First-principles data

* BaSr2Ru3O9 [Cmmm]: MS2 volume 12.4 Å³ per atom
* NbTaCs2O6 [P4/mmm, no. 123]: DFT-LDA volume 13.4 Å³ per atom
* Sn3Sb4 [P63/m], at 3 GPa: r2SCAN+rVV10 volume 25.9 Å³ per atom
* KH3F4 [R-3c, no. 167]: PET-MAD-S 1.6 (machine-learned potential) (remark: doubtful: it relaxed to a cell whose proportions differ from the given one's by over 8%) volume 11.5 Å³ per atom; vs experiment: volume = 11.86 Å³/atom (diffraction)
* Rb2TeCl6 [Fm-3m, no. 225], under an applied pressure of 1 GPa: GGA-PBEsol volume 27.6 Å³ per atom; vs experiment: Rb2TeCl6 (Fm-3m) at ambient pressure: volume = 29.77 Å³/atom (diffraction)
* Li2Au3F6 [C2/m]: GGA-PBE volume 14.8 Å³ per atom
* Sc2O3 [R-3c, no. 167], -1% [0001] uniaxial strain: GGA-PBEsol volume 11.5 Å³ per atom; vs experiment: unstrained Sc2O3 (Ia-3): volume = 11.92 Å³/atom (diffraction)
* BC8 Si, under an applied pressure of 3 GPa: SCC-DFTB (tight binding) volume 18.0 Å³ per atom; vs experiment: Si (Ia-3) at ambient pressure: volume = 18.26 Å³/atom (diffraction)
* ordered WS1.5Se0.5 [Cm, no. 8]: PBE+D3(BJ) volume 18.0 Å³ per atom
* GaTiLa2O6 [P4/mmm, no. 123], under an applied pressure of 5 GPa: SevenNet-0 (machine-learned potential) volume 11.9 Å³ per atom
* Se [P3121], at 4.5 GPa: PET-OMAD-S (machine-learned potential) volume 21.5 Å³ per atom; vs experiment: Se (P3121) at ambient pressure: volume = 26.10 Å³/atom (diffraction)
* Sn2AsI [R-3m, no. 166]: vdW-DF-cx volume 30.0 Å³ per atom
* B2 IrAl [Pm-3m]: AM05 volume 13.3 Å³ per atom
* HfZnO3 [Cm, no. 8]: SevenNet-l3i5 (machine-learned potential) volume 12.7 Å³ per atom
* NaInO [P4/mmm, no. 123]: RPBE volume 18.5 Å³ per atom
* tetragonal SnK2Cl6, +3% [001] uniaxial strain: PET-MAD-S 1.6 (machine-learned potential) volume 28.2 Å³ per atom; vs experiment: unstrained SnK2Cl6 (P4/mnc): volume = 27.61 Å³/atom (diffraction)
* Si3P4 [P63/m]: GGA-PBE volume 21.8 Å³ per atom
* RuNi2 [Fm-3m]: GGA-PBE volume 14.8 Å³ per atom
* B3 AlAs: r2SCAN meta-GGA volume 22.9 Å³ per atom; vs experiment: volume = 22.67 Å³/atom (diffraction)
* LiBS2 [I-42d]: RPBE volume 15.4 Å³ per atom
* GeSi2N4 [Pm, no. 6]: DFT-LDA volume 11.0 Å³ per atom
* AgIr [R-3m, no. 166]: GGA-PBE volume 15.8 Å³ per atom
* W2VN3 [R32, no. 155], (0001)-plane biaxial strain: -2.4%: PET-OMat-S (machine-learned potential) volume 9.5 Å³ per atom
* ordered NaCl0.5I0.5 [R-3m, no. 166]: MACE-MPA-0 (machine-learned potential) volume 29.0 Å³ per atom
* hexagonal GaPtMn [P6_3/mmc, no. 194], antiferromagnetic order between adjacent (0001) planes: GGA-PBE volume 15.1 Å³ per atom; vs experiment: GaPtMn (P63/mmc): volume = 15.08 Å³/atom (diffraction)
* Mo3W4 [Fmm2, no. 42], +1% [010] uniaxial strain: rSCAN volume 15.9 Å³ per atom
* orthorhombic In2Ba2O5, -0.75% [100] uniaxial strain: GGA-PBEsol volume 16.8 Å³ per atom; vs experiment: unstrained In2Ba2O5 (Ima2): volume = 16.97 Å³/atom (diffraction)
* Al2GaScN4 [P-42m, no. 111], under an applied pressure of 5 GPa: GGA-PBEsol volume 11.3 Å³ per atom
* Hg3PO4Cl [P2_13, no. 198]: SevenNet-0+D3(BJ) (machine-learned potential) volume 16.4 Å³ per atom; vs experiment: volume = 15.83 Å³/atom (diffraction)
* HfV3Si8 [Amm2]: rSCAN volume 13.8 Å³ per atom
* ordered W0.5Mo0.5Ni [Pmm2, no. 25], (100)-plane biaxial strain: +1.6%: LAK volume 13.8 Å³ per atom
* SnAlMn2Nd [P4/nmm, no. 129]: GGA-PBE volume 21.3 Å³ per atom